1. delafossite CuInO2 (space group R-3m), Br substituting for O, 1 in 14: rev-vdW-DF2 calculated maximum gap around the Fermi energy 0.206 eV, calculated energy of the lowest unoccupied state relative to the highest occupied state 0.000 eV
2. wolframite-type ScTaO4 (space group P2/c), Ir substituting for Ta, 25% Ir: LDA calculated maximum gap around the Fermi energy 1.881 eV, calculated energy of the lowest unoccupied state relative to the highest occupied state 0.000 eV
3. theta-aluminum(III) oxide: B1WC calculated maximum gap around the Fermi energy 6.290 eV, calculated energy of the lowest unoccupied state relative to the highest occupied state 6.290 eV [observed: band gap 7.4 eV (θ)]
4. monoclinic InAl7PAs7 (space group Cm, no. 8): HSE06 calculated maximum gap around the Fermi energy 2.019 eV, calculated energy of the lowest unoccupied state relative to the highest occupied state 2.019 eV
5. Ba2UZnO6 (space group Fm-3m): TPSSh calculated maximum gap around the Fermi energy 2.795 eV, calculated energy of the lowest unoccupied state relative to the highest occupied state 2.795 eV
6. tetragonal ordered Ge0.125Si0.875 (space group P-4m2, no. 115), Sn atom occupying a Ge lattice site, 1 in 4: MVS calculated maximum gap around the Fermi energy 0.791 eV, calculated energy of the lowest unoccupied state relative to the highest occupied state 0.791 eV
7. CsTiO6I (space group P312): LDA calculated maximum gap around the Fermi energy 1.977 eV, calculated energy of the lowest unoccupied state relative to the highest occupied state 1.977 eV
8. Fr2Na3I5 (space group C2/m), Ca substituting for Na (6-fold site), 1 in 9: HSE06 calculated maximum gap around the Fermi energy 4.106 eV, calculated energy of the lowest unoccupied state relative to the highest occupied state 0.000 eV
9. orthorhombic Ag2SnSiTe4 (space group Fmm2, no. 42): DD-r2SCANH calculated maximum gap around the Fermi energy 0.837 eV, calculated energy of the lowest unoccupied state relative to the highest occupied state 0.837 eV
10. YLuSc2O6 (space group R3): HSE06 calculated maximum gap around the Fermi energy 6.291 eV, calculated energy of the lowest unoccupied state relative to the highest occupied state 6.291 eV
11. triclinic In4Al3P4As3 (space group P1, no. 1): HSE06 calculated maximum gap around the Fermi energy 1.796 eV, calculated energy of the lowest unoccupied state relative to the highest occupied state 1.796 eV
12. black P (space group Cmce), N substituting for P, 1 in 24: HSE06+D3(BJ) calculated maximum gap around the Fermi energy 0.565 eV, calculated energy of the lowest unoccupied state relative to the highest occupied state 0.565 eV [observed: undoped P (black phosphorus, Cmce): band gap 0.3 eV (bulk)]
13. orthorhombic LaCuO3 (space group Ama2, no. 40), Ca atom occupying a La lattice site, 1 in 8: PBEsol calculated maximum gap around the Fermi energy 0.907 eV, calculated energy of the lowest unoccupied state relative to the highest occupied state 0.000 eV
14. NaLa2C3O9F (space group P-6m2), Si substituting for C (site 1 of 2), 1 in 9: HSE06 calculated maximum gap around the Fermi energy 6.048 eV, calculated energy of the lowest unoccupied state relative to the highest occupied state 6.048 eV
15. tetragonal InGa2AlSb4 (space group I-42m, no. 121): HISS+SOC calculated maximum gap around the Fermi energy 0.851 eV, calculated energy of the lowest unoccupied state relative to the highest occupied state 0.851 eV
16. rhombohedral bismuth iron oxide: DD-r2SCANH calculated maximum gap around the Fermi energy 2.842 eV, calculated energy of the lowest unoccupied state relative to the highest occupied state 2.842 eV, maximum local spin moment 3.987 μB [observed: ordered moment 3.9 μB (for Fe, give or take 0.2, including the spin that spreads onto neighbouring oxygen, at 5 K, by inelastic neutron scattering, on a single crystal)]
17. In4Se3S (space group R3m), neutral In vacancy (site 4 of 4), 32-atom cell: LDA calculated maximum gap around the Fermi energy 0.424 eV, calculated energy of the lowest unoccupied state relative to the highest occupied state 0.000 eV
18. Sr2Zn2Sb2O (space group P63/mmc), neutral Sr interstitial, 42-atom cell: r2SCAN+D3(BJ)-ATM calculated maximum gap around the Fermi energy 0.797 eV, calculated energy of the lowest unoccupied state relative to the highest occupied state 0.000 eV
19. monoclinic Cd4GeSiO8 (space group P2/m, no. 10), neutral vacant O site (next to 1 Si), 28-atom cell: GW (G₀W₀@r2SCAN) (remark: doubtful) calculated maximum gap around the Fermi energy 0.755 eV
20. delafossite AgAlO2 (space group R-3m): B1WC calculated maximum gap around the Fermi energy 2.739 eV, calculated energy of the lowest unoccupied state relative to the highest occupied state 2.739 eV [observed: optical gap 3.6 eV (powder, diffuse reflectance)]
21. monoclinic hafnium triselenide (HfSe3) (space group P2_1/m, no. 11): HSE06 calculated maximum gap around the Fermi energy 0.989 eV, calculated energy of the lowest unoccupied state relative to the highest occupied state 0.989 eV [observed: band gap 1.02 eV]
22. monoclinic Ba2BiTaO6 (space group C2/m, no. 12), P atom occupying an O lattice site (4-fold site), 1 in 18: HSE06 calculated maximum gap around the Fermi energy 2.102 eV, calculated energy of the lowest unoccupied state relative to the highest occupied state 1.340 eV, M_tot per cell 1 μB, maximum local spin moment 0.561 μB [observed: Ba2BiTaO6 (R-3): band gap 3.2 eV (film, 40 nm, optical absorption)]
23. monoclinic La2ZnPtO6 (space group C2/m, no. 12), Li atom occupying a Zn lattice site, 1 in 4: HSE06 (remark: doubtful: a missing or small moment may come from starting with too little spin, or none) calculated maximum gap around the Fermi energy 3.271 eV, calculated energy of the lowest unoccupied state relative to the highest occupied state 0.000 eV
24. ZrBrCl, neutral vacant Cl site in a sheet, 36-atom cell: HSE06 calculated maximum gap around the Fermi energy 0.760 eV, calculated energy of the lowest unoccupied state relative to the highest occupied state 0.760 eV, M_tot per cell 1 μB, maximum local spin moment 0.344 μB
25. trigonal Mg3Zn3Se4Te2 (space group P3m1, no. 156), Sb atom occupying a Te lattice site (site 1 of 2), 1 in 6: GAM (remark: doubtful: the moment doesn't fit the electron count, so bands are partly filled on this k-mesh) calculated maximum gap around the Fermi energy 0.660 eV, calculated energy of the lowest unoccupied state relative to the highest occupied state 0.000 eV
26. K2SnSeTe (space group P21/m): DD-r2SCANH calculated maximum gap around the Fermi energy 1.652 eV, calculated energy of the lowest unoccupied state relative to the highest occupied state 1.652 eV
27. 2H-stannic sulfide (space group P-3m1, no. 164): optB88-vdW calculated maximum gap around the Fermi energy 1.324 eV, calculated energy of the lowest unoccupied state relative to the highest occupied state 1.324 eV [observed: band gap 2.28 eV (single crystal, p-type, halogen-free vapor transport, 5% excess sulfur)]
28. monoclinic Zr2N2O (space group C2/m, no. 12), neutral vacant Zr site (5-fold site), 30-atom cell: DD-r2SCANH (remark: doubtful) calculated maximum gap around the Fermi energy 1.568 eV
29. bridgmanite (MgSiO3) (space group Pnma): CAM-B3LYP calculated maximum gap around the Fermi energy 11.57 eV, calculated energy of the lowest unoccupied state relative to the highest occupied state 11.57 eV [observed: MgSiO3 (enstatite, Pbca): band gap 8.8 eV (300 K, normal-incidence specular reflectance)]
30. rhombohedral Na2SrSnCl6 (space group R3, no. 146): B1WC calculated maximum gap around the Fermi energy 4.820 eV, calculated energy of the lowest unoccupied state relative to the highest occupied state 4.820 eV
31. Zn4SSeTe2 (space group I-4): HSE06 calculated maximum gap around the Fermi energy 2.338 eV, calculated energy of the lowest unoccupied state relative to the highest occupied state 2.338 eV
32. Na2BiInSe4 (space group P2/m): HSE06 calculated maximum gap around the Fermi energy 1.268 eV, calculated energy of the lowest unoccupied state relative to the highest occupied state 1.268 eV